Q: What does r2SCAN give for NbV2Mo3 in C2/m?
A: The atomic volume is 15.2 Å^3/atom.

Q: What does PBEsol give for AgAlSe2 in P-4m2?
A: The ΔEf is -0.54 eV atom⁻¹.

Q: What does PBEsol give for Cd4SnS5 in I4/mmm (at 2 GPa)?
A: The atomic volume is 19.9 Å^3/atom.

Task: estimate the PET-OMat-S (machine-learned potential) result for InAlGa2Sb3As in Pm.
Answer: isotropic shear modulus μ (Hill approximation) 24.25 GPa, E_VRH 61.48 GPa, Voigt-Reuss-Hill Poisson ratio ν_VRH 0.267, Vickers hardness predicted by an empirical model 3.662 GPa, polycrystalline longitudinal sound velocity 3.919 km s⁻¹ and polycrystalline transverse sound velocity 2.208 km s⁻¹

Task: estimate the PBEsol+DMFT result for Ti2VAu in P4/mmm.
Answer: largest long-lived d-shell local moment in the paramagnetic state 0.491 μ_B, maximum short-time (τ = 0) d-shell moment 1.971 μ_B and QP mass enhancement 1.304

Task: estimate the PBEsol result for MgZr3 in Pmm2.
Answer: frequency of the lowest Γ-point optical mode (negative values denote imaginary frequencies) 61.26 cm-1, λe-ph 0.800 and mean free path le of conduction electrons at 300 K 1.835 nm

Task: estimate the HSE06 result for Ti2TaMo3 in Cmmm (under uniaxial strain of +1% in the [100] direction).
Answer: calculated bandgap 0.00 eV

Task: estimate the AK13 result for CaO3 in Aea2.
Answer: mean electronic dielectric constant ε∞ 2.740 and polarization-averaged long-wavelength refractive index 1.655

Q: What does PBEsol give for Sr3Mg3N2Sb2 in Fmmm (remark: doubtful: the cell and its end members may not have kept one structure)?
A: The E_mix (ref. Sr3NSb and Mg3NSb, both Pm-3m) is 59.41 meV atom⁻¹.

Task: estimate the HSE06 result for W3Ge in Pm-3n (at the lattice parameters of Cr3Ge).
Answer: calculated bandgap 0.00 eV

Q: What does r2SCAN+D3(BJ) give for Cs2KLa3Te6 in C2/m (remark: without LO-TO splitting)?
A: The maximum zone-center phonon frequency (no LO-TO splitting) is 145 cm-1.

Task: estimate the r2SCAN+SOC result for Cd2Hg2ZnTe5 in Cm.
Answer: ΔEf -0.42 eV atom⁻¹

Q: What does LDA give for Pt3S2Se4 in P3m1 (remark: doubtful: it includes the strain energy of another functional's geometry)?
A: The ΔEf is -0.43 eV atom⁻¹.

Q: What does vdW-DF-C09 give for Rb3ZnF6 in P-1?
A: The density of electronic states g(E) within roughly 0.2 eV on either side of the Fermi level is 0.892 states/eV per atom.

Q: What does MEAM (force field) give for 4H-SiC in P63mc (-1.5% biaxial strain in the (11-20) plane)?
A: The atomic volume is 10.1 Å^3/atom.
Experimentally, unstrained SiC (R3m) has a volume of 10.35 Å³/atom (diffraction).

Task: estimate the rev-vdW-DF2 result for La4Ge2Br3Cl in Cm.
Answer: atomic volume 32.8 Å^3/atom